Compound; Symmetry; Theory; Remark; Heat of formation [eV/atom]; expt.
rhombohedral LuZnAsO; R-3m; MACE-MPA-0 (machine-learned potential); -; -1.88; -
W2Co3Al; Cmmm; GGA-PBEsol; -; -0.12; -
tetragonal ordered In0.25Al0.75Sb; I-42m; MS2; doubtful: it includes the strain energy of another functional's geometry; -0.18; -
hexagonal Ti6Si2C; P-62m; r²SCAN+SOC; -; -0.72; -
rhombohedral Hf2PdN; R-3m; TM; -; -1.15; -
tetragonal LaIrP; I41md; HSE; -; -1.33; -
Nb2Ru2CN2; Imm2; GGA-PBEsol; -; -0.29; -
CuSc2ZrO; P4/mmm; r²SCAN; -; -1.31; -
rhombohedral Lu2PbCl2; R-3m; r²SCAN+rVV10; -; -1.55; -
Zr2TiPdSi4; Pm; HSE; doubtful: it includes the strain energy of another functional's geometry; -0.72; -
trigonal HfSnSe2Te2; P-3m1; r²SCAN+D3(BJ); -; -0.71; -
tetragonal NbPt; P4/nmm; PET-OMAD-S (machine-learned potential); -; -0.39; -
beta-PbO; Pbcm; rVV10; -; -1.23; formation enthalpy -217.3 kJ/mol (at 298 K)
orthorhombic LaNi2BiC; Cmcm; r²SCAN; -; -0.26; -
hexagonal Ta4VN5; P-6m2; SevenNet-l3i5 (machine-learned potential); -; -1.08; -
Ba3SrAu2O4I2; Cm; r²SCAN; -; -2.13; -
monoclinic K4Pd2S3O3; Cm; optPBE-vdW; -; -0.86; -
hexagonal ordered Cd0.5Zn0.5S; P63mc; WC; -; -0.70; -
orthorhombic PbSiGe2; Pmm2; DFT-LDA; -; 0.23; -
tetragonal TaRuN; P4/nmm; r²SCAN; -; -0.69; -
orthorhombic ordered Sn0.375Ge0.625; Pmm2; SevenNet-l3i5 (machine-learned potential); -; 0.02; -
CaAlSiO4F; C2/c; DFT-LDA; doubtful: it includes the strain energy of another functional's geometry; -3.48; formation enthalpy -2733 kJ/mol (298.15 K, thermodynamic retrieval using the calorimetric entropy)
trigonal Hf3NbC2Si2; P3m1; DFT-LDA; doubtful: it includes the strain energy of another functional's geometry; -0.80; -
orthorhombic ordered ZnSe0.25Te0.75; Cmmm; GGA-PBEsol; -; -0.21; -